Simulation summary

Compound & Space group & Case & Method & Remark & Volume [Å³/atom] & observed \\
\hline
V10CuAg & C2/m, monoclinic & - & PET-MAD-S 1.6 (machine-learned potential) & - & 13.5 & - \\
SbP3 & R3, rhombohedral & - & SevenNet-0 (machine-learned potential) & doubtful: it relaxed to a cell whose proportions differ from the given one's by over 8% & 23.9 & - \\
MnFe2 & Cmcm, orthorhombic & -2.4% biaxial strain in the (100) plane & PBEsol & - & 9.7 & - \\
Si7Ge9 & P3m1 & +2.4% uniaxial strain along [0001] & PET-OMat-S (machine-learned potential) & - & 22.6 & - \\
CdIn2GeN4 & I-42m, tetragonal & - & PBEsol & - & 14.2 & - \\
HfZrPt2Ga4 & Amm2, orthorhombic & at 16 GPa & MACE-MPA-0 (machine-learned potential) & - & 15.6 & - \\
BC8 silicon & - & -1.2% uniaxial strain along [111] & PBEsol & - & 17.9 & unstrained Si (Ia-3): volume 18.26 Å³/atom (diffraction) \\
In4AsPSb2 & Cm, monoclinic & - & optB88-vdW & - & 31.8 & - \\
TaNbZn2 & P4/mmm, tetragonal & - & PBEsol & - & 15.5 & - \\
Pb2SnSiAs4 & I-4, tetragonal & - & r2SCAN & - & 27.7 & - \\
LiNb3O8 (lithium triniobate) & Cm, monoclinic & at 4 GPa & PBEsol & - & 12.8 & LiNb3O8 (P21/c) at ambient pressure: volume 11.39 Å³/atom (diffraction) \\
beta-molybdenum monoboride & - & +0.5% biaxial strain in the (010) plane & LAK & - & 10.6 & unstrained MoB (I41/amd): volume 10.23 Å³/atom (diffraction) \\
TaSe2 (tantalum diselenide) & P6_3/mmc, hexagonal & - & SCAN+rVV10 & - & 24.1 & volume 21.58 Å³/atom (diffraction) \\
CsRbH2Cl4 & I422, tetragonal & - & rSCAN & - & 28.0 & - \\
NaLiAg2HfS4 & P-42m, tetragonal & -2% biaxial strain in the (001) plane & SCAN & - & 23.5 & - \\
Sr2TiGaN & P4/mmm & - & SevenNet-l3i5 (machine-learned potential) & - & 24.0 & - \\